Calculated properties

Q: What does B3LYP give for ScInO3 [P-3m1, #164]?
A: The calculated band gap is 2.19 eV.

Q: What does AM05 give for CsCl-type AgLi [Pm-3m, #221]?
A: The calculated band gap is 0.00 eV.

Q: What does HSEsol give for a 2D sheet of InGaS2 [P-3m1, #164] (layer number N = 1)?
A: The calculated band gap is 2.91 eV.

Q: What does PBE0@PBE give for AlN?
A: The calculated band gap is 6.18 eV.
When it is measured, the band gap is 6.2 eV (2H, direct).

Q: What does PW91 give for the (110) face of B20 PtAl (10.4 Å thin film)?
A: The calculated band gap is 0.00 eV.
In the lab, bulk PtAl (P213) shows a band gap of 0 eV (a metal, no gap).

Task: estimate the GGA-PBEsol result for the (11-20) face of SrBi2O6 [P-31m, #162] (5.6 Å thin film).
Answer: calculated band gap 0.96 eV
As measured, bulk SrBi2O6 (P-31m) has an optical gap of 2.0 eV (diffuse reflectance).

Task: estimate the GGA-PBE result for the (110) face of InP (10.5 Å thin film).
Answer: calculated band gap 1.06 eV
Experimentally, bulk InP (zincblende, F-43m) has a band gap of 1.34 eV (300 K, direct).

Q: What does HSEsol give for a 2D sheet of Bi4Sb2Te9?
A: The calculated band gap is 1.15 eV.

Q: What does HSEsol give for ScGaO3 [R32]?
A: The calculated band gap is 5.62 eV.

Q: What does DFT-LDA give for a sheet of BiSbSe2Te [R3m] (3 layers) (remark: doubtful: the gap is so narrow that the bands may be crossed or inverted)?
A: The calculated band gap is 0.09 eV.
As measured, bulk BiSbSe2Te (phase not stated) has a band gap of 0.3 eV (single crystal, approximate, bulk gap of topological insulator).

Task: estimate the GGA-PBEsol result for HfSi2N4 [Pm, #6].
Answer: calculated band gap 2.37 eV

Task: estimate the rSCAN result for dhcp Pd.
Answer: calculated band gap 0.00 eV
Experimentally, Pd (Fm-3m) has a band gap of 0 eV (a metal, no gap).

Task: estimate the PBE0@PBE result for the (100) surface of In2AlP2Sb [Imm2] (10.5 Å film).
Answer: calculated band gap 1.95 eV

Task: estimate the PW91 result for the (010) surface of Y2ScGaN4 [Cm] (4.9 Å film).
Answer: calculated band gap 0.00 eV

Q: What does DFT-LDA give for a 2D sheet of BiSbTe3?
A: The calculated band gap is 0.69 eV.

Q: What does HSEsol give for the (11-20) face of Al2PSb [P3m1, #156] (6.1 Å thin film)?
A: The calculated band gap is 1.08 eV.

Task: estimate the PBE+D3 result for a 2D sheet of Bi2Te2Se [R-3m, #166] (3 ML).
Answer: calculated band gap 0.39 eV
Measurements on Bi2Te2Se (R-3m) find a band gap of 0.3 eV (n-type).

Task: estimate the PBE0@PBE result for a 2D sheet of Ge2CO2 [I-4m2, #119] (layer number N = 1).
Answer: calculated band gap 3.86 eV

Task: estimate the GGA-PBEsol result for Ni2MnAl [P4/mmm, #123].
Answer: calculated band gap 0.00 eV

Q: What does GGA-PBEsol give for a film, in (001) orientation, of TiC (~11 Å thick, outermost Ti replaced by V)?
A: The calculated band gap is 0.00 eV.

Q: What does HSE06@PBE give for the (100) face of NaAg2SbS4 [I-42m, #121] (9.1 Å thin film)?
A: The calculated band gap is 2.04 eV.

Task: estimate the r²SCAN result for Ta2CS [R-3m, #166].
Answer: calculated band gap 0.00 eV

Task: estimate the r2SCAN+rVV10 result for a (110) film of SrCd (about 11 Å thick).
Answer: calculated band gap 0.00 eV

Task: estimate the AM05 result for a film, in (11-20) orientation, of NiAs (around 7 Å in thickness).
Answer: calculated band gap 0.00 eV